r²SCAN run on Fe3Al13 (R3c) finished: compression modulus = 127 GPa
r²SCAN run on BeCdGe2Sb4 (I-4) finished: compression modulus = 52 GPa
r2SCAN+rVV10 run on TlSn3Te4 (Cmmm, No. 65) finished: compression modulus = 44 GPa
r²SCAN run on BaSr2(PO4)2 (R-3m, No. 166) finished: compression modulus = 91 GPa
r2SCAN+rVV10 run on HfBi4 (P4/mcc, No. 124) finished: compression modulus = 33 GPa
r²SCAN run on PrGaO3 (Pnma) finished: compression modulus = 183 GPa
r2SCAN+U run on K2Mn3(HPO3)4 (R-3m) finished: compression modulus = 71 GPa
GGA-PBEsol run on ScCuIn2 (Cmcm, No. 63) finished: compression modulus = 87 GPa
r²SCAN run on Tc2RuAl2B2 (Cmmm) finished: compression modulus = 253 GPa
r²SCAN run on RbMnO2 (P-1) finished: compression modulus = 53 GPa
r²SCAN run on Ca5Al2 (Ibam, No. 72) finished: compression modulus = 29 GPa
r2SCAN+U run on CdAu2O4 (I41/amd, No. 141) finished: compression modulus = 56 GPa
r2SCAN+rVV10 run on Sr3SbN (P63/mmc, No. 194) finished: compression modulus = 44 GPa
r2SCAN+rVV10 run on ThGeS (I4/mmm) finished: compression modulus = 109 GPa
r²SCAN run on CaAl4O7 (Pnma, No. 62) finished: compression modulus = 44 GPa; vs experiment: CaAl4O7 (C2/c): bulk modulus = 123 GPa (single crystal, high-pressure synchrotron single-crystal X-ray diffraction)
r²SCAN run on Cu3TaSe3S (R3m, No. 160) finished: compression modulus = 39 GPa